Simulation summary

According to HSE06, Ga5InAs6 [No. 157] has a theoretical minimum direct band gap of 1.085 eV.

At the DD-r²SCANH level, Zn4SSeTe2 [Cm] (-1.5% uniaxial strain along [010]) shows a theoretical minimum direct band gap of 1.582 eV.

At the HSE06 level, defect chalcopyrite Ga2CdTe4 (constrained to the MgGa2Te4 lattice) shows a theoretical minimum direct band gap of 1.946 eV.

According to HSE06, Ga5Sc3N8 [P3m1] (on the lattice of Ga5Al3N8) has a theoretical minimum direct band gap of 4.287 eV.

According to HSE06, ZrBaF6 [No. 225] has a theoretical minimum direct band gap of 9.183 eV.

According to B3LYP, LuBaO6Cl [No. 149] has a theoretical minimum direct band gap of 3.279 eV.

According to r²SCAN+SOC, CuAuF6 [No. 148] (remark: doubtful: the gap is so narrow that the bands may be crossed or inverted) has a theoretical minimum direct band gap of 0.376 eV.

According to WC, ScMgNS [No. 123] has a theoretical minimum direct band gap of 0.750 eV.

According to B3PW91, Ba2GeSiN4 [I-4] has a theoretical minimum direct band gap of 4.175 eV.

At the HSE06 level, Zn2HgBe3Te6 [No. 156] shows a theoretical minimum direct band gap of 1.684 eV.

According to r²SCANh, Zn2CdCaS4 [No. 38] (uniaxial strain ∥ [100]: -1.5%) has a theoretical minimum direct band gap of 2.757 eV.

At the LC-ωPBE level, Al3PSb2 [No. 156] (uniaxial strain ∥ [0001]: -0.8%) shows a theoretical minimum direct band gap of 5.443 eV.

At the SCAN level, Zn2Be2STe3 [No. 115] shows a theoretical minimum direct band gap of 1.693 eV.

According to HSE06, Al4SrBaS4Se4 [No. 21] (4 GPa) has a theoretical minimum direct band gap of 4.301 eV.

According to HSE06, ZnHgSTe [No. 24] (uniaxial strain ∥ [001]: +0.75%) has a theoretical minimum direct band gap of 1.168 eV.

According to r2SCAN, SnZn2Te2Se2 [No. 3] (4 GPa) (remark: doubtful: the gap is so narrow that the bands may be crossed or inverted) has a theoretical minimum direct band gap of 0.115 eV.

At the mTASK level, CrW2Se4Te2 [No. 156] (remark: not the ground state; doubtful) shows a theoretical minimum direct band gap of 0.768 eV.

According to LMBJ, Si2CN4 [No. 41] (uniaxial strain ∥ [100]: +2.4%) has a theoretical minimum direct band gap of 5.928 eV.

According to DD-RSH-CAM, NiRb2F6 [No. 225] has a theoretical minimum direct band gap of 8.561 eV.

At the GW (G₀W₀@r²SCAN) level, Cd2K2OSe2 [No. 12] (+1.5% (010) biaxial strain) shows a theoretical minimum direct band gap of 2.517 eV.

At the HSE06 level, NaLa2TaO6 [P21/c] (+1% uniaxial strain along [100]) shows a theoretical minimum direct band gap of 5.849 eV.

According to TASK, CdO [No. 160] has a theoretical minimum direct band gap of 0.927 eV. As measured, CdO (rocksalt, Fm-3m) has a smallest direct gap of 2.35 eV (direct optical gap).

At the DD-r²SCANH level, Zn3MgSe2Te2 [No. 6] shows a theoretical minimum direct band gap of 2.246 eV.

According to HSE06+D3, 2H beta-GaSe (+1.5% [1-100] uniaxial strain, lateral dimensions fixed) has a theoretical minimum direct band gap of 1.787 eV, a strain energy Es of 1.871 meV per atom and an applied uniaxial stress (σ > 0 for tension) of 1.443 GPa. As measured, unstrained GaSe (P63/mmc) has a smallest direct gap of 1.97 eV (powder, diffuse reflectance).